Calculated properties

formula	symmetry	case	functional	calculated band gap [eV]	expt.
tungsten trisulfide	P-1	-	LDA	0.0	-
strontium indate	I4/mmm	-	SCAN	1.2	SrIn2O4 (tunnel structure, Pnma): band gap = 3.6 eV
monoclinic yttrium oxide	C2/m	at 20 GPa	DD-RSH-CAM	7.1	Y2O3 (Ia-3) at ambient pressure: optical gap = 5.61 eV (polycrystal, Tauc analysis of the UV absorption edge)
ordered Ba$_{0.5}$Sr$_{0.5}$LaNO	R3m	ordered R3m structure with 10% unlike-atom pairs	BEEF-vdW	0.6	-
Ag2GeS3	Cmc21	-1.2% uniaxial strain along [010]	LC-ωPBE	6.9	unstrained Ag2GeS3 (Cmc21): band gap = 2.04 eV (powder, UV-vis diffuse reflectance)
Ga7AlAs2Sb6	Pm	+1.6% biaxial strain in the (001) plane	WC	0.0	-
Cd5Mg3S7Te	Cm	-	HSE	2.4	-
Ti$_{2}$ZnN MAX phase	-	+2% biaxial strain parallel to (0001)	vdW-DF-cx	0.0	-
Fe$_{7}$Cu	Fm-3m	-	rVV10	0.0	-
Pd$_{7}$Ge	Fm-3m	+1.2% biaxial strain parallel to (001)	optPBE-vdW	0.0	-
RbLiCuAs	P2$_{1}$/m	(001) biaxial strain, ε$_{∥}$ = +3%, ε$_{⊥}$ = 0	r²SCAN	0.8	-
Ta$_{3}$SnC$_{4}$	Pm	-	HSE	0.0	-